alpha-KMo2O2(PO4)(P2O7): calculated and measured properties

### Volume
| source | value | notes |
|---|---|---|
| expt. | 14.18 Å³/atom | diffraction |
| r2SCAN+U | 14.28 Å³/atom | calculated |